| formula | space group | system | experiment | theory | remark | result |
|---|---|---|---|---|---|---|
| CaO₂ | Immm | biaxially strained by -1.5% in the (100) plane | - | PET-OMat-S (machine-learned potential) | - | average lattice thermal conductivity at room temperature 12.45 W/m·K; average lattice thermal conductivity of the isotopically pure crystal at room temperature 12.57 W/m·K |
| Mg₃ZnO₄ | R3̄m | - | - | PET-OMAD-S (machine-learned potential) | - | average lattice thermal conductivity at room temperature 10.63 W/m·K; lattice thermal conductivity κ⊥ (normal to c) at room temperature 12.86 W/m·K; c-axis phonon thermal conductivity κph at room temperature 6.157 W/m·K; average lattice thermal conductivity of the isotopically pure crystal at room temperature 11.03 W/m·K |
| Al₂WO₆ | P3̄1m | at 10 gigapascals | - | PET-MAD-S 1.6 (machine-learned potential) | - | average lattice thermal conductivity at room temperature 31.30 W/m·K; lattice thermal conductivity κ⊥ (normal to c) at room temperature 30.04 W/m·K; c-axis phonon thermal conductivity κph at room temperature 33.84 W/m·K; average lattice thermal conductivity of the isotopically pure crystal at room temperature 31.72 W/m·K |
| GaAl3N4 | P-4m2 | - | - | PET-OMat-S (machine-learned potential) | - | average lattice thermal conductivity at room temperature 107.7 W/m·K; lattice thermal conductivity κ⊥ (normal to c) at room temperature 129.2 W/m·K; c-axis phonon thermal conductivity κph at room temperature 64.45 W/m·K; average lattice thermal conductivity of the isotopically pure crystal at room temperature 111.7 W/m·K |
| A-type La₂O₃ | - | - | - | PET-MAD-S 1.6+D3(BJ) (machine-learned potential) | - | average lattice thermal conductivity at room temperature 3.915 W/m·K; lattice thermal conductivity κ⊥ (normal to c) at room temperature 4.221 W/m·K; c-axis phonon thermal conductivity κph at room temperature 3.303 W/m·K; average lattice thermal conductivity of the isotopically pure crystal at room temperature 3.916 W/m·K |
| 2H-GaS | - | - | thermal conductivity 10 W/(m K) (single crystal, in the basal plane, 295 K, steady-state heat flow) | r²SCAN+D3(BJ) | - | average lattice thermal conductivity at room temperature 26.38 W/m·K; lattice thermal conductivity κ⊥ (normal to c) at room temperature 38.66 W/m·K; c-axis phonon thermal conductivity κph at room temperature 1.814 W/m·K; average lattice thermal conductivity of the isotopically pure crystal at room temperature 28.50 W/m·K |
| SnPtS₄ | P3m1 | 1/1 superlattice | - | PET-MAD-S 1.6+D3(BJ) (machine-learned potential) | - | average lattice thermal conductivity at room temperature 35.01 W/m·K; lattice thermal conductivity κ⊥ (normal to c) at room temperature 51.61 W/m·K; c-axis phonon thermal conductivity κph at room temperature 1.800 W/m·K; average lattice thermal conductivity of the isotopically pure crystal at room temperature 36.37 W/m·K |
| Cd3Zn5O8 | P3m1 | - | - | PET-MAD-S 1.6 (machine-learned potential) | - | average lattice thermal conductivity at room temperature 10.52 W/m·K; lattice thermal conductivity κ⊥ (normal to c) at room temperature 13.16 W/m·K; c-axis phonon thermal conductivity κph at room temperature 5.236 W/m·K; average lattice thermal conductivity of the isotopically pure crystal at room temperature 11.06 W/m·K |
| xenotime YPO₄ | - | - | thermal conductivity 12.02 W/(m K) (polycrystal, 98% dense, 293 K, from thermal diffusivity and specific heat) | PET-OMAD-S (machine-learned potential) | - | average lattice thermal conductivity at room temperature 15.27 W/m·K; lattice thermal conductivity κ⊥ (normal to c) at room temperature 12.19 W/m·K; c-axis phonon thermal conductivity κph at room temperature 21.43 W/m·K; average lattice thermal conductivity of the isotopically pure crystal at room temperature 15.29 W/m·K |
| MgCd₂S₃ | P3m1 | - | - | PET-OMAD-S (machine-learned potential) | - | average lattice thermal conductivity at room temperature 9.277 W/m·K; lattice thermal conductivity κ⊥ (normal to c) at room temperature 10.60 W/m·K; c-axis phonon thermal conductivity κph at room temperature 6.631 W/m·K; average lattice thermal conductivity of the isotopically pure crystal at room temperature 9.557 W/m·K |
| YSc₂InN₄ | Pmmm | - | - | DFT-r2SCAN | doubtful | average lattice thermal conductivity at room temperature 6.636 W/m·K; average lattice thermal conductivity of the isotopically pure crystal at room temperature 6.638 W/m·K |
| zircon-type ScVO4 | I41/amd | - | - | DFT-PBEsol | - | average lattice thermal conductivity at room temperature 3.586 W/m·K; lattice thermal conductivity κ⊥ (normal to c) at room temperature 3.660 W/m·K; c-axis phonon thermal conductivity κph at room temperature 3.438 W/m·K; average lattice thermal conductivity of the isotopically pure crystal at room temperature 3.589 W/m·K |